GGA-PBEsol predicts that Ge2BiIn3Te8 in Pm has a volume of 29.0 Å³ per atom.
GGA-PBEsol gives orthorhombic TiTaCoAl3 in Amm2 a density of states within about 0.2 eV of the Fermi level of 0.738 states/eV per atom, a spin polarisation near the Fermi level of -16.86 % and a largest spin moment on one atom of 0.606 μB.
When unstrained BiFeO3 (rhombohedrally distorted perovskite, R3c) is measured, the ordered moment is 4.11 μB (single crystal, for Fe). r²SCAN predicts that α-bismuth ferrite (+3% strain along [0001], no Poisson relaxation) (remark: not the ground state) has a largest spin moment on one atom of 4.123 μB, an energy relative to the unstrained cell of 4.125 meV/atom and a uniaxial stress, positive in tension of 3.764 GPa.
DFT-LDA predicts that L12 Mg3Sn (remark: doubtful) has a mean Fermi velocity of 9.607 10⁵ m/s.
r²SCAN predicts that Ba3Ti2SnO9 in Cmmm (-1% biaxial strain in the (001) plane) (remark: doubtful) has a hole mass (harmonic mean over directions) of 1.213 m_e.
MACE-MPA-0 (machine-learned potential) gives orthorhombic silver sulfide in Cmcm (remark: doubtful: it relaxed to a cell whose proportions differ from the given one's by over 8%) a lowest optical phonon at the zone centre (negative if imaginary) of 42.55 cm⁻¹.
rSCAN predicts that rhombohedral ScSb3Se4Te2 in R3m (remark: doubtful: it includes the strain energy of another functional's geometry) has a formation energy of -0.61 eV per atom.
GGA-PBE predicts that monoclinic Sn2Ge2SeTe3 in Cm (+1.5% strain along [001], no Poisson relaxation) has an energy relative to the unstrained cell of 0.699 meV/atom and a uniaxial stress, positive in tension of 0.553 GPa.
PET-MAD-S 1.6+D3(BJ) (machine-learned potential) gives trigonal InGaAlAs3 in P3m1 a bulk modulus of 64 GPa.
Experiment gives unstrained SiO2 (P3221) a volume of 12.56 Å³/atom (298 K, diffraction). non-SCC DFTB (tight binding) gives alpha-quartz silica (-1% biaxial strain parallel to (0001)) a volume of 12.1 Å³ per atom.
PET-MAD-S 1.6 (machine-learned potential) predicts that monoclinic Al2GaP3 in Cc has a volume of 20.4 Å³ per atom.
GGA-PBEsol predicts that L10-ordered MnGa (+0.5% biaxial strain parallel to (001)) has a density of states within about 0.2 eV of the Fermi level of 0.465 states/eV per atom, a mean Fermi velocity of 5.214 10⁵ m/s, a spin polarisation near the Fermi level of -27.73 %, a largest spin moment on one atom of 2.375 μB, an energy relative to the unstrained cell of 0.432 meV/atom and a mean in-plane stress, positive in tension of 1.155 GPa.
PET-OMat-S (machine-learned potential) predicts that trigonal MgZnO2 in P3m1 (-1% biaxial strain parallel to (0001)) has a lowest optical phonon at the zone centre (negative if imaginary) of 127.0 cm⁻¹.
GGA-PBEsol gives orthorhombic SnGe3Si2N8 in Imm2 (+2% biaxial strain parallel to (001)) a hole mass (harmonic mean over directions) of 0.925 m_e, an energy relative to the unstrained cell of 8.352 meV/atom and a mean in-plane stress, positive in tension of 6.977 GPa.
PET-MAD-S 1.6 (machine-learned potential) predicts that orthorhombic In4Ga4Se6TeS in Amm2 has a formation energy of -0.57 eV per atom.
Measurements on unstrained WSnO4 (α, orthorhombic, Pnna) find a band gap of 1.7 eV. GGA-PBEsol predicts that orthorhombic WSnO4 in Pnna (-2.4% biaxial strain parallel to (010)) has a calculated band gap of 0.32 eV.
PBE+U gives tetragonal Na6MnO5 in I4mm a largest spin moment on one atom of 3.180 μB.
vdW-DF2 gives Si2GeO6 in C2 a calculated band gap of 3.95 eV.
GGA-PBEsol predicts that ScIn2AlO6 in R3 (+2% uniaxial strain along [0001], other dimensions held) has a mean distance to the nearest neighbour of 1.996 Å, a shortest distance from Sc to its first shell of neighbours of 2.046 Å and a longest distance from Sc to its first shell of neighbours of 2.215 Å.
PET-OMat-S+D3(BJ) (machine-learned potential) predicts that trigonal silver antimony selenide in P3m1 has a volume of 29.5 Å³ per atom.
PW91 gives trigonal GeSi2 in P3m1 (uniaxial strain ε = +1% along [0001]) a calculated smallest direct gap of 1.132 eV.
MEAM (force field) gives hexagonal CoPd in P-6m2 (uniaxial strain ε = +1.2% along [11-20]) a volume of 13.2 Å³ per atom.
PBE0 gives tetragonal Ba4Zr3SnO12 in P4/mmm a calculated smallest direct gap of 5.413 eV.
MACE-MPA-0 (machine-learned potential) gives monoclinic NiFe in C2/c a formation energy of -0.01 eV per atom.
In experiments on ZnS0.5Te0.5 (alloy), the band gap is 2.36 eV. HSE gives trigonal Zn2STe in P3m1 a calculated band gap of 1.28 eV.
GGA-PBE gives trigonal Fe2NCl in P3m1 a calculated band gap of 0.00 eV.
GGA-PBEsol predicts that B2 nickel monoaluminide in Pm-3m (uniaxial strain ε = +3.6% along [001]) (remark: doubtful) has an energy relative to the unstrained cell of 5.784 meV/atom.
GGA-PBEsol predicts that SnGeTiSiO8 in Imm2 has a density of 5.510 g/cm³, a mean distance to the nearest neighbour of 1.856 Å, a lattice constant a of 6.358 Å, a lattice constant b of 6.419 Å, a lattice constant c of 5.838 Å and a mean distance from the Ti site to its 6 nearest neighbours of 1.955 Å.
GGA-PBE gives rhombohedral AgCrSeTe in R3m (remark: doubtful: it includes the strain energy of another functional's geometry) a formation energy of -0.22 eV per atom.
SCAN gives orthorhombic Ta3NbO10 in Pmm2 a mean electron effective mass of 0.59 electron masses.
MACE-MPA-0 (machine-learned potential) gives Pb2CoSe2Te in P3m1 an elastic constant C44 of 19.21 GPa.
r2SCAN+D3(BJ) predicts that orthorhombic metatelluric acid in P212121 has a longest distance from H to its first shell of neighbours of 1.005 Å.